Calculated properties

Crystal & Space group & Case & Functional & Remark & Result & expt. \\
\hline
monoclinic hafnium(IV) oxide & - & (110) surface plane, film 10.8 angstroms in thickness & TM & doubtful: it includes the strain energy of another functional's geometry & specific surface energy 1.66 J m⁻² & - \\
Nb$_2$WMo$_3$ & Cmmm, no. 65 & - & PBEsol & - & average volume per atom 16.0 Å^3/atom & - \\
NbRuRhAl & P4mm, no. 99 & (110) surface plane, film 4.2 angstroms in thickness & vdW-DF3-opt2 & doubtful: it includes the strain energy of another functional's geometry & specific surface energy 2.27 J m⁻² & - \\
plutonium(III) chloride & P6$_3$/m, no. 176 & (0001) surface plane, film 6.2 angstroms in thickness & r2SCAN & doubtful: the cell isn't fully relaxed & specific surface energy 0.43 J m⁻² & - \\
CaIn$_2$SnBi$_2$ & Pmc2$_1$, no. 26 & (110) surface plane, film 8.6 angstroms in thickness & LDA & doubtful: it includes the strain energy of another functional's geometry & specific surface energy 0.51 J m⁻² & - \\
CaTi$_2$O$_4$ & Cmcm, no. 63 & - & HSE06 & - & average volume per atom 10.7 Å^3/atom & volume = 10.87 Å³/atom (diffraction) \\
FeNi$_4$Al & C2/m, no. 12 & (100) surface plane, film 3.8 angstroms in thickness & EAM (force field) & - & specific surface energy 1.95 J m⁻² & - \\
Ga4Al2N3P3 & R3 & As substituting for N, 1 in 6 & HSE06 & doubtful: it includes the strain energy of another functional's geometry & substitution energy E$_{sub}$ -0.36 eV & - \\
cristobalite-type germanium(IV) oxide & P4$_1$2$_1$2, no. 92 & Fe substitutional on Ge (Fe$_{\mathrm{Ge}}$), on 1 of 8 sublattice sites & PBEsol & - & total spin moment per cell 4 Bohr magnetons; largest atomic spin magnetic moment 2.848 Bohr magnetons & - \\
Hf$_3$Ge$_2$ & P4/mbm, no. 127 & Ti substitutional on Ge (Ti$_{\mathrm{Ge}}$), on 1 of 12 sublattice sites & OFR2 & - & DOS within ~0.4 eV of E$_F$ 0.660 states/eV per atom & - \\
V$_6$MoSi & Pm-3, no. 200 & - & LDA & - & DOS within ~0.4 eV of E$_F$ 0.984 states/eV per atom & - \\
AlGeO3 & P-31m & (10-10) surface, 8.4 Å film & HSE06 & - & ionisation energy 7.51 eV & - \\